Task: estimate the r²SCAN+rVV10 result for YBiO2Cl2 in P4mm.
Answer: ΔH_f -2.51 eV/atom

Measurements on MnS (amorphous) find a formation enthalpy of -213.8 kJ/mol (298 K, pink form).
Q: What does r2SCAN meta-GGA give for MnS in P63/mmc?
A: The ΔH_f is -1.09 eV/atom.

Q: What does r2SCAN meta-GGA give for Ag2Nb4O11 in C2/m?
A: The ΔH_f is -2.40 eV/atom.

Task: estimate the r2SCAN meta-GGA result for Cu4TiS4 in I-42m.
Answer: ΔH_f -0.73 eV/atom

Task: estimate the r²SCAN+rVV10 result for CuI2 in P-3m1.
Answer: ΔH_f -0.09 eV/atom

Q: What does r2SCAN meta-GGA give for MnNi3CuIn in R3m?
A: The ΔH_f is -0.10 eV/atom.

Q: What does r2SCAN meta-GGA give for CaZnIn in P63/mmc?
A: The ΔH_f is -0.45 eV/atom.

Task: estimate the r2SCAN meta-GGA result for LuYSnI2 in P2/m.
Answer: ΔH_f -1.24 eV/atom

Q: What does r2SCAN meta-GGA give for Ti8NbC in R-3m?
A: The ΔH_f is -0.15 eV/atom.

Task: estimate the GGA-PBE result for Rb2WO4 in P21/m.
Answer: ΔH_f -2.19 eV/atom

Q: What does vdW-DF-cx give for PbLaO2(NO3) in Cm?
A: The ΔH_f is -1.62 eV/atom.

Experimentally, Ti2Cu (I4/mmm) has a formation enthalpy of -24.6 kJ/mol (calorimetry).
Task: estimate the r2SCAN meta-GGA result for Ti2Cu in I4/mmm.
Answer: ΔH_f -0.12 eV/atom

Q: What does r2SCAN meta-GGA give for antiperovskite Cr3AsN?
A: The ΔH_f is -0.37 eV/atom.

Q: What does r²SCAN+rVV10 give for AgGaSiSe4 in I-4?
A: The ΔH_f is -0.52 eV/atom.

Q: What does r2SCAN meta-GGA give for LaCoSi in P4/nmm?
A: The ΔH_f is -0.64 eV/atom.

Q: What does r2SCAN meta-GGA give for TiFeAs in Pnma (no spin)?
A: The ΔH_f is -0.57 eV/atom.

Q: What does r2SCAN meta-GGA give for CoO2 in C2/m?
A: The ΔH_f is -1.00 eV/atom.

Task: estimate the r2SCAN meta-GGA result for MgRu2P2 in I4/mmm.
Answer: ΔH_f -0.72 eV/atom

When AuF3 (P6122) is measured, the formation enthalpy is -363.6 kJ/mol (single crystal, 298 K).
Q: What does r²SCAN+rVV10 give for AuF3 in Cmcm?
A: The ΔH_f is -0.93 eV/atom.

Task: estimate the r²SCAN+rVV10 result for NaAgCl2 in P63mc.
Answer: ΔH_f -1.39 eV/atom

Q: What does r2SCAN meta-GGA give for Sc2Rh5B2 in Pbam?
A: The ΔH_f is -0.78 eV/atom.

Q: What does r2SCAN meta-GGA give for Li4Ti3O8 in P2?
A: The ΔH_f is -2.94 eV/atom.

Task: estimate the PBE0 result for LiCaF3 in R3c.
Answer: ΔH_f -3.62 eV/atom

Task: estimate the GGA-PBE result for Li3Sc4Pd3 in P4/mmm.
Answer: ΔH_f -0.50 eV/atom